Simulation summary

crystal; space group; system; functional; remark; result; measured
MnP-type NiSi; Pnma; -1% uniaxial strain along [100]; HSE06; without LO-TO splitting; maximum zone-center phonon frequency (no LO-TO splitting) 417 cm-1; NiSi (Pnma): highest zone-centre phonon 398 cm⁻¹ (film, Raman scattering at room temperature)
RbKScF5 (rubidium potassium scandium fluoride); Pmmm, no. 47; -; PBEsol; -; V/N 19.4 Å³ per atom; -
GeSi2; P-3m1, no. 164; pressurized to 1 GPa; r2SCAN; -; calculated energy band gap 0.73 eV; -
MgAg2SiS4; I-4, no. 82; -; PET-OMat-S (machine-learned potential); -; V/N 22.1 Å³ per atom; -
ScIn3Se6; R3; -; TASK; -; mh* (harmonic average over directions) 0.816 m₀; -
TaPdAl; I4mm; -; r2SCAN; -; "phonon-limited basal-plane resistivity at 300 K 14.71 uOhm cm; ρph(300 K) along c 15.40 uOhm cm; e-ph coupling constant 0.256; 300 K electron mean free path 13.89 nm"; -
W5Ti3; Pm; -; HSE06; doubtful: it includes the strain energy of another functional's geometry; E_f 0.10 eV/atom; -
ordered ZrSiTe0.5Se0.5; P4mm, no. 99; -; PBEsol; -; wavenumber of the lowest-lying optical phonon at the Brillouin zone centre (negative if imaginary) 93.35 cm-1; -
KRbMg3GeP4; P2, no. 3; uniaxially strained by +2.4% along [001]; PBEsol; -; calculated direct gap Eg,dir 1.216 eV; -
ZnNbF6 (zinc niobium fluoride); P312, no. 149; pressurized to 5 GPa; LDA; -; mean density of states in a window of roughly ±0.2 eV centred on EF 1.294 states/eV per atom; -
CaMgZnAl intermetallic; F-43m, no. 216; pressurized to 1.5 GPa; OFR2; -; V/N 20.0 Å³ per atom; -
Ga2SiO5; Cmcm; -; MACE-MPA-0 (machine-learned potential); -; E_f -2.25 eV/atom; -
GaSb (gallium antimonide); P4_2/mnm, no. 136; -; PBEsol; -; V/N 30.2 Å³ per atom; -
SnSi3; Pmmn; -; PBEsol; without LO-TO splitting; maximum zone-center phonon frequency (no LO-TO splitting) 491 cm-1; -
AgMnO2; C2/m; -; HISS; not the ground state; highest spin magnetic moment among all atomic sites 3.525 μB; -
Pt2Au3 intermetallic; R-3m, no. 166; -; OFR2; -; mean density of states in a window of roughly ±0.2 eV centred on EF 0.448 states/eV per atom; -
scheelite-type SrMoO4; -; (001)-plane biaxial strain: -0.75%; r2SCAN; -; "lattice constant a 5.371 Å; length of lattice vector c 12.06 Å; theoretical density 4.726 g/cc; mean nearest-neighbor separation 1.908 Å; smallest first-neighbour distance of strontium 2.585 Å; first-shell Sr bond distance (max.) 2.592 Å"; "unstrained SrMoO4 (I41/a): density 4.662 g/cm³ (298 K); unstrained SrMoO4 (tetragonal, I41/a): a = 5.371, c = 11.964 Å"
K2GeBr4; C2/m, no. 12; -; PBEsol; without LO-TO splitting; maximum zone-center phonon frequency (no LO-TO splitting) 155 cm-1; -
Mg4CuGa intermetallic; I422, no. 97; -; r2SCAN; -; "lattice constant a 6.616 Å; length of lattice vector c 5.174 Å; theoretical density 3.381 g/cc; mean nearest-neighbor separation 2.725 Å"; -
Fe5W3 intermetallic; R32, no. 155; -; PET-OMat-S (machine-learned potential); -; V/N 13.0 Å³ per atom; -
CoNiCuIn intermetallic; Pmmm, no. 47; -; PBEsol+DMFT; -; "maximum long-time d-shell magnetic moment in the paramagnetic phase 1.121 μB; maximum equal-time d-shell moment 1.641 μB; m*/m_band 3.537"; -
Pt2AgGa2; P-3m1; -; r2SCAN; without LO-TO splitting; maximum zone-center phonon frequency (no LO-TO splitting) 204 cm-1; -
PbZnSe2 (lead zinc selenide); Cm, no. 8; -; rVV10; -; V/N 29.7 Å³ per atom; -
CaZnAgGa intermetallic; F-43m, no. 216; -; PET-OMAD-S (machine-learned potential); -; E_f -0.21 eV/atom; -